Simulation summary

PBE0 run on AgBiP2S6 (space group P-1), after r2SCAN+rVV10 structural relaxation (remark: it relaxed far from the starting structure) finished: computed least direct gap = 2.80 eV; vs lab value: band gap 1.7 eV (powder, 295 K, diffuse reflectance)
G₀W₀@HSE06 run on BiO12P3Pb3 (space group Cc), at the r2SCAN geometry finished: computed least direct gap = 6.43 eV
r2SCANh run on ZnTe (space group F-43m), on the r2SCAN+rVV10 structure finished: computed least direct gap = 2.43 eV; vs lab value: band gap 2.2 eV (cubic, 298 K)
PBE0 run on Cd12Ge17B8O58 (space group P-4), on the r2SCAN structure finished: computed least direct gap = 4.73 eV
G₀W₀@PBE run on FeSi-type OsSi (space group P2_13), at the r2SCAN geometry finished: computed least direct gap = 0.74 eV; vs lab value: band gap 0.34 eV (cubic FeSi type, 300 K)
vdW-DF-cx run on In2S5Zn2 (space group R3m) finished: computed least direct gap = 0.13 eV; vs lab value: band gap 2.62 eV (IIIa, 300 K, direct, E perpendicular to c, reflection)
HSE run on Mg7Si4O14(OH)2 (space group C2) finished: computed least direct gap = 6.43 eV
PBE+D3 run on B4Be4Na2O11 (space group P1) finished: computed least direct gap = 5.08 eV
r2SCAN0 run on Ag5CsTe3 (space group P4_2/mnm), after r2SCAN+rVV10 structural relaxation finished: computed least direct gap = 1.33 eV
PBE+D3 run on spinel Sn3N4 (space group Fd-3m) finished: computed least direct gap = 0.42 eV; vs lab value: band gap 1.55 eV (γ, spinel)
HSEsol run on CaC2-type BaO2 finished: computed least direct gap = 3.53 eV
r2SCAN0 run on Bi2MoO6 (space group P2_1/c) finished: computed least direct gap = 4.94 eV
revPBE+D3 run on Cs2Hg6S7 (space group P4_2nm) finished: computed least direct gap = 0.78 eV; vs lab value: band gap 1.63 eV (tetragonal)
GLLB-SC run on diamond (C), at the r2SCAN geometry finished: computed least direct gap = 7.08 eV; vs lab value: smallest direct gap 7.12 eV (diamond, natural diamond, onset of direct absorption, optical absorption)
B3LYP run on CaO3Pt (space group Cmcm) finished: computed least direct gap = 3.44 eV
r2SCAN+rVV10, corrected for spin-orbit coupling run on anglesite (O4PbS) (space group Pnma) finished: computed least direct gap = 4.43 eV